Calculated properties

TiCrAlC [P-3m1, No. 164]; r2SCAN; ⟨q_Bader⟩(Ti) 1.41 e; ⟨q_Bader⟩(Cr) 0.57 e; ⟨q_Bader⟩(Al) -0.20 e; ⟨q_Bader⟩(C) -1.78 e
CaCoRuB2 [I-4m2, No. 119]; r2SCAN; plasma frequency ω_p 4.05 eV; r.m.s. Fermi speed 4.11 ×10⁵ m/s; λ × ρ_0 12.6 ×10⁻¹⁶ Ω m²; minimum plasma energy ħω_p 2.73 eV; Drude plasma energy (maximum over directions) 4.57 eV; ρ × λ (best axis) 9.81 ×10⁻¹⁶ Ω m²
C3H10CaCl2N2O4 [P-1, No. 2]; r2SCAN+rVV10; volume 10.8 A^3/atom [experimental value: volume = 11.55 Å³/atom (293 K, diffraction)]
SrY3Co [Pm-3m, No. 221]; r2SCAN; shortest Y–Co bond length 2.71 angstrom; shortest Sr–Y bond length 3.83 angstrom
Nb2FeCo3 [P6_3/mmc, No. 194]; r2SCAN; EFG V_zz (Co) 3.45 ×10²¹ V/m²; Co-site field-gradient asymmetry parameter 0.51; Co quadrupolar coupling constant C_Q (absolute value) 35.0 MHz; highest NQR transition frequency for Co 7.31 MHz
Ca5Sn3O [I4/mcm, No. 140]; r2SCAN; E_f -1.25 eV atom⁻¹
CoPt6Zn [P4/mmm, No. 123]; r2SCAN; mean Co Bader volume 9.7 Å3; mean Pt Bader volume 16.2 Å3; mean Zn Bader volume 9.8 Å3
SbS24Cl3 [R3m]; r2SCAN+rVV10; volume 26.2 A^3/atom